{"formula": "Cd4SSe3", "sg": "P3m1", "xc": "r²SCAN", "remark": "without LO-TO splitting", "top zone-centre optical mode [cm⁻¹]": 273}
{"formula": "HfZrTi₂S₈", "sg": "Pmm2, orthorhombic", "xc": "MACE-MPA-0 (machine-learned potential)", "remark": "without LO-TO splitting", "top zone-centre optical mode [cm⁻¹]": 307}
{"formula": "Ba₂ZrSnO₆", "sg": "P4/mmm, tetragonal", "xc": "LDA", "calculated electronic band gap [eV]": 2.54, "lab value": "BaZr0.5Sn0.5O3 (alloy, Pm-3m): band gap 4.2 eV (UV-vis diffuse reflectance at room temperature)"}
{"formula": "MgNi2O4", "sg": "Fd-3m", "case": "no spin", "xc": "HSE06", "calculated electronic band gap [eV]": 0.00}
{"formula": "MgSiP₂ (magnesium silicon phosphide)", "sg": "Pna2₁, orthorhombic", "xc": "MACE-MPA-0 (machine-learned potential)", "V/N [Å^3/atom]": 21.2, "lab value": "MgSiP2 (I-42d): volume 20.65 Å³/atom (diffraction)"}
{"formula": "CoCu₃", "sg": "Cmmm, orthorhombic", "xc": "SevenNet-0 (machine-learned potential)", "V/N [Å^3/atom]": 11.6}
{"formula": "NaGaZr₂O₆", "sg": "P4/mmm, tetragonal", "case": "lattice fixed to that of NaInZr₂O₆", "xc": "PBEsol", "mean nearest-neighbor separation [Å]": 2.191, "average distance from the Ga site to its 12 nearest neighbors [Å]": 2.739}
{"formula": "CaF2-type cobalt disilicide", "case": "under biaxial strain of -1% in the (001) plane", "xc": "RPBE", "V/N [Å^3/atom]": 13.0, "lab value": "unstrained CoSi2 (Fm-3m): volume 12.87 Å³/atom (diffraction)"}
{"formula": "Sc₂InAlN₄", "sg": "R3̄m, rhombohedral", "case": "R3̄m chemical order, 20% hetero-pairs", "xc": "PBE", "V/N [Å^3/atom]": 11.2}
{"formula": "Ti₆ZnSn", "sg": "P6̄m2, hexagonal", "case": "under biaxial strain of +1% in the (112̄0) plane", "xc": "PBE", "V/N [Å^3/atom]": 17.4}
{"formula": "LiC", "sg": "Immm, orthorhombic", "xc": "PBEsol0", "calculated minimum direct band gap [eV]": 5.362}
{"formula": "La₂ScAlO₆", "sg": "P4/mmm, tetragonal", "case": "pressurized to 1.5 GPa", "xc": "PBEsol", "calculated electronic band gap [eV]": 2.85}
{"formula": "TaMo₇", "sg": "P2/m, monoclinic", "xc": "EAM (force field)", "remark": "without LO-TO splitting", "top zone-centre optical mode [cm⁻¹]": 282}
{"formula": "Pt₂Bi₂Te₅", "sg": "P3̄m1, trigonal", "xc": "LDA", "electronic density of states near the Fermi level (within about 0.2 eV) [states/eV per atom]": 0.520}
{"formula": "AgCuAl₂", "sg": "P2/m, monoclinic", "case": "under biaxial strain of +1.2% in the (001) plane", "xc": "EAM (force field)", "remark": "doubtful: it relaxed to a cell whose proportions differ from the given one's by over 8%", "frequency of the lowest Γ-point optical mode (negative values denote imaginary frequencies) [cm⁻¹]": 91.47}
{"formula": "MgSnGe₂Sb₄", "sg": "Cm, monoclinic", "xc": "PET-MAD-S 1.6 (machine-learned potential)", "remark": "without LO-TO splitting", "top zone-centre optical mode [cm⁻¹]": 223}
{"formula": "BaLaNi₂O₆", "sg": "P4/mmm, tetragonal", "xc": "PBE", "formation energy from the elements [eV atom⁻¹]": -1.82}
{"formula": "Mg₅Zn₂O₇", "sg": "Immm, orthorhombic", "xc": "PBEsol", "V/N [Å^3/atom]": 9.5}
{"formula": "Nb4SiCN2", "sg": "C2/m", "case": "+4.5% biaxial strain in the (001) plane", "xc": "PBE", "d_max from C to its first coordination shell [Å]": 2.337}
{"formula": "Gd₂CdO₂Se₂", "sg": "P4₂/nmc, tetragonal", "xc": "PBE+U", "lattice constant a [Å]": 3.954, "cell parameter along the c axis [Å]": 18.77}
{"formula": "LaNiZn", "sg": "P6̄2m, hexagonal", "xc": "PBE", "lattice constant a [Å]": 7.289, "cell parameter along the c axis [Å]": 3.942, "mass density [g/cm3]": 7.222, "mean nearest-neighbor separation [Å]": 2.772, "lab value": "a = 7.285, c = 3.938 Å (single crystal, single-crystal diffraction)"}
{"formula": "VAl₃N", "sg": "Pm3̄m, cubic", "case": "lattice fixed to that of VFe₃N", "xc": "revPBE", "electronic density of states near the Fermi level (within about 0.2 eV) [states/eV per atom]": 0.771, "near-EF spin polarization [%]": -72.52, "maximum site-projected spin moment [Bohr magnetons]": 0.645}
{"formula": "In₃GaPSb₃", "sg": "Pmm2, orthorhombic", "case": "under biaxial strain of +0.75% in the (001) plane", "xc": "PBEsol", "frequency of the lowest Γ-point optical mode (negative values denote imaginary frequencies) [cm⁻¹]": 35.40}
{"formula": "Cd2SSe", "sg": "P3m1", "case": "+1% biaxial strain in the (0001) plane", "xc": "Stillinger-Weber (force field)", "V/N [Å^3/atom]": 26.6}